Calculated properties

CoPtAgAl (F-43m); r2SCAN (remark: doubtful); magnetic moment 0.4 Bohr magnetons per atom
NaCl-type yttrium monoarsenide(001) surface, thickness t = 5.7 Å; r2SCAN; surface energy 0.7 J m-2
tungsten(IV) telluride (WTe2) (Pmn21); PBE+D3(BJ); a 3.482 angstrom; b 6.263 angstrom; lattice parameter c 13.49 angstrom; calculated density 9.915 g/cm3; average nearest-neighbor distance 2.740 angstrom; average interlayer spacing 6.743 angstrom; vs experiment: a = 3.496, b = 6.282, c = 14.073 Å (orthorhombic Td, earlier experimental lattice parameter, on the paper's own axes), density 9.4 g/cm³
MoSi2C3 (P3m1); PBE; bulk modulus B 213 GPa